DFT results

formula, symmetry, system, functional, remark, ω_max(Γ) [1/cm], experimental value
CoFe6Pt, No. 123, -, PBEsol, without LO-TO splitting, 297, -
Ba2SnVO6, P4/mmm, -, PET-OMat-S (machine-learned potential), without LO-TO splitting, 685, -
PbGeCO, P3m1, -, SevenNet-0 (machine-learned potential), without LO-TO splitting, 627, -
Bi3GeSbTe7, No. 156, -, rVV10, without LO-TO splitting, 151, -
cubic CdSe, No. 216, "+1.5% biaxial strain in the (111) plane, other dimensions held", PET-OMat-S (machine-learned potential), without LO-TO splitting, 148, "unstrained CdSe (zincblende, F-43m): zone-centre TO phonon = 169 cm⁻¹ (300 K)"
SSeZn2, No. 160, -, r²SCAN, without LO-TO splitting, 333, -
alpha-BrNTi, -, +1.5% biaxial strain in the (001) plane, LDA, without LO-TO splitting, 634, -
TiWO5, I4mm, -, PBE, without LO-TO splitting, 999, -
Al4NP3, No. 215, -, r²SCAN, without LO-TO splitting, 525, -
GaInS2, No. 160, -, PBEsol+D3(BJ), without LO-TO splitting, 339, -
Al2AsSb, No. 115, -, PBEsol, without LO-TO splitting, 356, -
rock salt CZr, -, -, rev-vdW-DF2, without LO-TO splitting, 421, "zone-centre TO phonon = 13 THz, or 434 cm⁻¹ (zone-centre optical mode, TO and LO not distinguished)"
Hf2O10Zr3, No. 166, -, SevenNet-0+D3(BJ) (machine-learned potential), without LO-TO splitting, 608, -
zinc blende InSb, No. 216, at 2 GPa, r²SCAN, without LO-TO splitting, 185, "InSb (zincblende, F-43m) at ambient pressure: highest zone-centre phonon = 179.6 cm⁻¹ (300 K, polarized micro-Raman)"
cuprite-type Ag2O, -, -, PBEsol, without LO-TO splitting, 562, "highest zone-centre phonon = 540 cm⁻¹ (powder, 300 K, far-infrared absorption)"
GeSi, No. 11, +2% biaxial strain in the (001) plane, MACE-MPA-0 (machine-learned potential), without LO-TO splitting, 399, "Si0.5Ge0.5 (diamond-type random alloy, Fd-3m): highest zone-centre phonon = 490 cm⁻¹ (film, 300 K, Raman scattering)"
LiBSe2, P3m1, -1.5% biaxial strain in the (0001) plane, revPBE+D3(BJ), without LO-TO splitting, 814, -
KLiO6Ta2, No. 146, -, SevenNet-l3i5 (machine-learned potential), without LO-TO splitting, 921, -
Al2AsP, No. 156, on the lattice of Ga2PAs, PBE, without LO-TO splitting, 426, -
chalcopyrite MgN2Si, No. 122, -, PBE, without LO-TO splitting, 850, "MgN2Si (wurtzite-derived orthorhombic, Pna21): highest zone-centre phonon = 1026 cm⁻¹ (powder, Raman)"
ZrMoSi2, R-3m, -, PET-MAD-S 1.6 (machine-learned potential), without LO-TO splitting, 365, -
CGeSi2, No. 122, +1.5% biaxial strain in the (100) plane, PET-OMat-S (machine-learned potential), without LO-TO splitting, 664, -
Ge3Si, No. 187, +2% uniaxial strain along [0001], PBEsol, without LO-TO splitting, 438, -
BiBrS, -, "2D form, -1.5% biaxial strain in its plane", PET-OMat-S (machine-learned potential), without LO-TO splitting, 244, -
rock salt NSc, -, +0.5% uniaxial strain along [001], PET-MAD-S 1.6 (machine-learned potential), without LO-TO splitting, 368, "NSc (Fm-3m): highest zone-centre phonon = 340.7 cm⁻¹ (film, spectroscopic ellipsometry)"
WO3, P4/nmm, -1.6% biaxial strain in the (001) plane, PET-MAD-S 1.6 (machine-learned potential), without LO-TO splitting, 1086, -
AuBr, -, "2D form, -1% biaxial strain in its plane", PBE, without LO-TO splitting, 233, -
rutile O2Sn, -, -, PBE, without LO-TO splitting, 711, "highest zone-centre phonon = 782 cm⁻¹ (rutile, single crystal, B2g)"
AlBN2, No. 160, +1% biaxial strain in the (0001) plane, r²SCAN, without LO-TO splitting, 1023, -
wurtzite SeZn, No. 186, -, PBE, without LO-TO splitting, 202, "SeZn (zincblende, F-43m): highest zone-centre phonon = 207 cm⁻¹ (Raman scattering)"
Ge2N8Si3Sn, No. 6, -, r²SCAN, without LO-TO splitting, 1027, -
cubic perovskite HfS3Sr, -, -, MACE-MPA-0 (machine-learned potential), without LO-TO splitting, 343, -